Simulation summary

BeHg3S2Se2 [Fmm2], +2% biaxial strain in the (001) plane by SevenNet-0+D3(BJ) (machine-learned potential) (remark: without LO-TO splitting) => highest optical phonon frequency at Γ 498 cm⁻¹
CN$_{4}$Si$_{2}$ [Aea2], +1.2% strain applied along the [100] axis by DFT-r2SCAN (remark: without LO-TO splitting) => highest optical phonon frequency at Γ 2337 cm⁻¹
Se$_{3}$Sr [P$\bar{4}$2$_{1}$m] by PET-OMat-S (machine-learned potential) (remark: without LO-TO splitting) => highest optical phonon frequency at Γ 242 cm⁻¹
BeHg$_{2}$Se$_{5}$Zn$_{2}$ [I$\bar{4}$m2], +2.4% uniaxial deformation along [100], cell otherwise fixed by PET-OMAD-S+D3(BJ) (machine-learned potential) (remark: without LO-TO splitting) => highest optical phonon frequency at Γ 474 cm⁻¹
In$_{2}$Rh [Cmc2$_{1}$], +3% uniaxial deformation along [001], cell otherwise fixed by DFT-HSE06 (remark: without LO-TO splitting) => highest optical phonon frequency at Γ 208 cm⁻¹
Al$_{6}$ScZr$_{2}$ [P6/mmm] by DFT-PBEsol (remark: without LO-TO splitting) => highest optical phonon frequency at Γ 425 cm⁻¹
B$_{2}$LaORh$_{2}$ [I4/mmm], shear strain of +3% between the [110] and [001] directions by DFT-HSE06 (remark: without LO-TO splitting) => highest optical phonon frequency at Γ 636 cm⁻¹
BMo$_{2}$Sn [P6$_{3}$/mmc] by DFT-PBEsol (remark: without LO-TO splitting) => highest optical phonon frequency at Γ 658 cm⁻¹
CoLaP [I4$_{1}$md] by DFT-r2SCAN (remark: doubtful: a missing or small moment may come from starting with too little spin, or none; without LO-TO splitting) => highest optical phonon frequency at Γ 307 cm⁻¹
MgNb$_{2}$O$_{6}$ [C2/m], in the MgV$_{2}$O$_{6}$ lattice by DFT-PBEsol (remark: without LO-TO splitting) => highest optical phonon frequency at Γ 935 cm⁻¹; vs expt.: MgNb2O6 (Pbcn): highest zone-centre phonon 906.8 cm⁻¹ (powder, doped, Raman)
Al$_{2}$Ga$_{3}$N$_{4}$P [R3m], (10$\bar{1}$0)-plane biaxial strain: +1% by PET-OMAD-S (machine-learned potential) (remark: without LO-TO splitting) => highest optical phonon frequency at Γ 725 cm⁻¹
alpha′-Ag3In [Pm-3m], +1% uniaxial strain along [111] by DFT-PBEsol (remark: doubtful: the k-mesh, or the interpolation on it, may be too coarse; without LO-TO splitting) => highest optical phonon frequency at Γ 158 cm⁻¹
BiGaPTl [Cc] by DFT-PBEsol (remark: without LO-TO splitting) => highest optical phonon frequency at Γ 341 cm⁻¹
Cl$_{4}$Cs$_{2}$Sr [I4/mmm] by PET-OMat-S (machine-learned potential) (remark: without LO-TO splitting) => highest optical phonon frequency at Γ 235 cm⁻¹
AlBaPd$_{2}$ [P6$_{3}$/mmc] by SevenNet-l3i5 (machine-learned potential) (remark: without LO-TO splitting) => highest optical phonon frequency at Γ 287 cm⁻¹
CaGa$_{2}$O$_{6}$Ti [R3] by DFT-PBEsol (remark: without LO-TO splitting) => highest optical phonon frequency at Γ 681 cm⁻¹